First-principles data

Formula & Space group & Method & Remark & Result & experimental value \\
\hline
NaFe4Al8 & I4/mmm & r2SCAN & - & highest magnetic moment on any atom 2.11 Bohr magnetons; volume magnetization μ$_{0M}$ 0.48 T; magnitude of the spin polarisation of the Fermi-level density of states 21 %; FM stabilisation energy against the most favourable competing order 24.1 meV per magnetic atom & - \\
Mn$_{3}$Ni$_{2}$Be$_{4}$Tl & I4/mmm & r²SCAN+rVV10 & - & highest magnetic moment on any atom 3.62 Bohr magnetons; volume magnetization μ$_{0M}$ 0.00 T; magnitude of the spin polarisation of the Fermi-level density of states 0.0 %; FM stabilisation energy against the most favourable competing order -54 meV per magnetic atom & - \\
GdAgSn & P6$_{3}$mc & r2SCAN & - & highest magnetic moment on any atom 7.15 Bohr magnetons; volume magnetization μ$_{0M}$ 0.00 T; magnitude of the spin polarisation of the Fermi-level density of states 0.0 %; FM stabilisation energy against the most favourable competing order -15 meV per magnetic atom & ordered moment = 7.2 μB (polycrystal, for Gd, 4 K, neutron powder diffraction) \\
NiPt(BO$_{3}$)$_{2}$ & R-3 & PBE & - & highest magnetic moment on any atom 1.58 Bohr magnetons; volume magnetization μ$_{0M}$ 0.00 T; FM stabilisation energy against the most favourable competing order -1 meV per magnetic atom & - \\
MnPt$_{6}$Zn & Fm-3m & r2SCAN & - & highest magnetic moment on any atom 4.07 Bohr magnetons; volume magnetization μ$_{0M}$ 0.00 T; magnitude of the spin polarisation of the Fermi-level density of states 0.0 %; FM stabilisation energy against the most favourable competing order -40.9 meV per magnetic atom & - \\
Ba$_{2}$MoO$_{4}$ & I4/mmm & r²SCAN+U & - & highest magnetic moment on any atom 1.04 Bohr magnetons; volume magnetization μ$_{0M}$ 0.00 T; FM stabilisation energy against the most favourable competing order -87 meV per magnetic atom & - \\
CdV2O2Cl4 & P21/c & r²SCAN+rVV10 & - & highest magnetic moment on any atom 1.48 Bohr magnetons; volume magnetization μ$_{0M}$ 0.00 T; FM stabilisation energy against the most favourable competing order -16 meV per magnetic atom & - \\
Mn$_{3}$Os & P1 & r2SCAN & - & highest magnetic moment on any atom 3.84 Bohr magnetons; volume magnetization μ$_{0M}$ 0.13 T; magnitude of the spin polarisation of the Fermi-level density of states 4 %; FM stabilisation energy against the most favourable competing order -231 meV per magnetic atom & - \\
Ba$_{2}$Ru$_{3}$Zn$_{14}$ & R-3m & r2SCAN & - & highest magnetic moment on any atom 0.48 Bohr magnetons; volume magnetization μ$_{0M}$ 0.08 T; magnitude of the spin polarisation of the Fermi-level density of states 3 %; FM stabilisation energy against the most favourable competing order 14 meV per magnetic atom & - \\
CsRuO3 & P-6m2 & r2SCAN & - & highest magnetic moment on any atom 1.05 Bohr magnetons; volume magnetization μ$_{0M}$ 0.00 T; FM stabilisation energy against the most favourable competing order -149 meV per magnetic atom & - \\
cubic perovskite SrCoO$_{3}$ & - & r2SCAN & - & highest magnetic moment on any atom 2.17 Bohr magnetons; volume magnetization μ$_{0M}$ 0.60 T; magnitude of the spin polarisation of the Fermi-level density of states 64 % & ordered moment = 2.1 μB (cubic perovskite, polycrystal, for Co, electrochemical synthesis), saturation moment per atom = 0.5 μB (cubic perovskite) \\
V$_{2}$MoO$_{6}$ & P2$_{1}$/c & r²SCAN+U & - & highest magnetic moment on any atom 1.03 Bohr magnetons; volume magnetization μ$_{0M}$ 0.50 T; FM stabilisation energy against the most favourable competing order 11 meV per magnetic atom & - \\
Gd$_{3}$Co$_{8}$B$_{6}$ & Fmmm & r2SCAN & - & highest magnetic moment on any atom 7.04 Bohr magnetons; volume magnetization μ$_{0M}$ 0.39 T; magnitude of the spin polarisation of the Fermi-level density of states 15 % & - \\
spinel Li$_{2}$MnCl$_{4}$ & - & r²SCAN+U+rVV10 & - & highest magnetic moment on any atom 4.35 Bohr magnetons; volume magnetization μ$_{0M}$ 0.00 T; FM stabilisation energy against the most favourable competing order -1 meV per magnetic atom & - \\
Fe$_{2}$BeSi$_{2}$ & P4/mmm & r²SCAN+rVV10 & - & highest magnetic moment on any atom 1.35 Bohr magnetons; volume magnetization μ$_{0M}$ 0.00 T; magnitude of the spin polarisation of the Fermi-level density of states 0.0 %; FM stabilisation energy against the most favourable competing order -23 meV per magnetic atom & - \\
Na$_{2}$Yb$_{7}$As$_{6}$ & R-3 & PBE & - & highest magnetic moment on any atom 0.20 Bohr magnetons; volume magnetization μ$_{0M}$ 0.04 T; magnitude of the spin polarisation of the Fermi-level density of states 81 %; FM stabilisation energy against the most favourable competing order 1 meV per magnetic atom & - \\
MnFe$_{6}$InH$_{2}$ & Fm-3m & r2SCAN & - & highest magnetic moment on any atom 4.16 Bohr magnetons; volume magnetization μ$_{0M}$ 1.09 T; magnitude of the spin polarisation of the Fermi-level density of states 22 %; FM stabilisation energy against the most favourable competing order -4 meV per magnetic atom & - \\
BaNi(CO3)2 & R-3c & r2SCAN & - & highest magnetic moment on any atom 1.69 Bohr magnetons; volume magnetization μ$_{0M}$ 0.00 T; FM stabilisation energy against the most favourable competing order -4 meV per magnetic atom & - \\
GdIrSn & P-62m & r²SCAN+rVV10 & the magnetic order is undecided & highest magnetic moment on any atom 7.09 Bohr magnetons; volume magnetization μ$_{0M}$ 1.34 T; magnitude of the spin polarisation of the Fermi-level density of states 1 %; FM stabilisation energy against the most favourable competing order 4 meV per magnetic atom & - \\
Os$_{2}$SiO$_{4}$(PO$_{4}$)$_{2}$ & C2/c & r2SCAN & - & highest magnetic moment on any atom 1.23 Bohr magnetons; volume magnetization μ$_{0M}$ 0.00 T; FM stabilisation energy against the most favourable competing order -89 meV per magnetic atom & - \\
Sr2CaRuO6 & Fm-3m & PBE & - & highest magnetic moment on any atom 0.89 Bohr magnetons; volume magnetization μ$_{0M}$ 0.00 T; magnitude of the spin polarisation of the Fermi-level density of states 0.0 %; FM stabilisation energy against the most favourable competing order -3.5 meV per magnetic atom & - \\
Ni$_{2}$MnIn & I4/mmm & r2SCAN & - & highest magnetic moment on any atom 3.84 Bohr magnetons; volume magnetization μ$_{0M}$ 1.05 T; magnitude of the spin polarisation of the Fermi-level density of states 17 %; FM stabilisation energy against the most favourable competing order 39 meV per magnetic atom & Ni2MnIn (Fm-3m): saturation moment per atom = 1.143 μB (low-temperature magnetization); Ni2MnIn (Fm-3m): ordered moment = 3.7 μB (for Mn, 15 K, XMCD) \\
Li$_{2}$PaAs$_{2}$ & P-3m1 & r2SCAN & the magnetic order is undecided & highest magnetic moment on any atom 0.92 Bohr magnetons; volume magnetization μ$_{0M}$ 0.00 T; FM stabilisation energy against the most favourable competing order -0.7 meV per magnetic atom & - \\
NaFeS$_{2}$ & I-42d & HSE06 & - & highest magnetic moment on any atom 3.72 Bohr magnetons; volume magnetization μ$_{0M}$ 0.00 T; FM stabilisation energy against the most favourable competing order -355 meV per magnetic atom & - \\
KNiBrCl2 & P4/mmm & r²SCAN+rVV10 & - & highest magnetic moment on any atom 1.48 Bohr magnetons; volume magnetization μ$_{0M}$ 0.00 T; FM stabilisation energy against the most favourable competing order -247 meV per magnetic atom & - \\
LiMnO$_{2}$ & Cm & r²SCAN+U+rVV10 & - & highest magnetic moment on any atom 3.27 Bohr magnetons; volume magnetization μ$_{0M}$ 0.00 T; FM stabilisation energy against the most favourable competing order -48 meV per magnetic atom & LiMnO2 (Pmmn): ordered moment = 3.69 μB (for Mn, at 11 K, by neutron diffraction, on a powder) \\
Mn$_{5}$Ni$_{6}$P$_{6}$ & I4/mmm & r²SCAN+rVV10 & - & highest magnetic moment on any atom 4.07 Bohr magnetons; volume magnetization μ$_{0M}$ 0.22 T; magnitude of the spin polarisation of the Fermi-level density of states 11 %; FM stabilisation energy against the most favourable competing order -161 meV per magnetic atom & - \\
Cd2Cr3RhTe8 & C2/c & r2SCAN & - & highest magnetic moment on any atom 3.17 Bohr magnetons; volume magnetization μ$_{0M}$ 0.27 T; FM stabilisation energy against the most favourable competing order 12 meV per magnetic atom & - \\
FeSe & Pnma & r²SCAN+rVV10 & - & highest magnetic moment on any atom 3.20 Bohr magnetons; volume magnetization μ$_{0M}$ 0.00 T; magnitude of the spin polarisation of the Fermi-level density of states 0.0 %; FM stabilisation energy against the most favourable competing order -217 meV per magnetic atom & - \\
CuFe$_{2}$O$_{2}$F$_{4}$ & P2$_{1}$/c & r2SCAN & - & highest magnetic moment on any atom 3.68 Bohr magnetons; volume magnetization μ$_{0M}$ 0.00 T; FM stabilisation energy against the most favourable competing order -245 meV per magnetic atom & - \\
Ag3Ti3I14 & P1 & r²SCAN+rVV10 & the magnetic order is undecided & highest magnetic moment on any atom 0.89 Bohr magnetons; volume magnetization μ$_{0M}$ 0.02 T; FM stabilisation energy against the most favourable competing order 0.0 meV per magnetic atom & - \\
NaSrFeF6 & P212121 & r²SCAN+U & the magnetic order is undecided & highest magnetic moment on any atom 4.08 Bohr magnetons; volume magnetization μ$_{0M}$ 0.45 T; FM stabilisation energy against the most favourable competing order 0.0 meV per magnetic atom & - \\